Mg3P2 (Ia-3): theory against experiment

Volume. Calculations give 21.93 Å³/atom with PET-OMat-S (machine-learned potential), 21.62 Å³/atom with MACE-MPA-0 (machine-learned potential), 21.53 Å³/atom with r2SCAN+rVV10, 21.53 Å³/atom with GGA-PBEsol, 21.66 Å³/atom with r²SCAN and 21.92 Å³/atom with GGA-PBE. Experiment gives 21.65 Å³/atom (diffraction).

Band gap. Calculations give 2.29 eV with HSE06@PBE, 1.60 eV with PBE+D3(BJ), 2.78 eV with GW (G0W0@r2SCAN), 2.69 eV with TASK, 2.62 eV with an optimally tuned hybrid, 1.97 eV with r²SCAN, 1.77 eV with RPBE, 1.92 eV with r2SCAN+rVV10, 1.61 eV with GGA-PBE, 1.47 eV with GGA-PBEsol, 2.24 eV with HSE and 2.68 eV with DD-r2SCANH. Measurements give 1.6 eV (approximate value).

Density. Calculations give 2.07 g/cm³ with r²SCAN, 2.08 g/cm³ with r2SCAN+rVV10 and 2.044 g/cm³ with GGA-PBE. Experiment gives 2.05 g/cm³.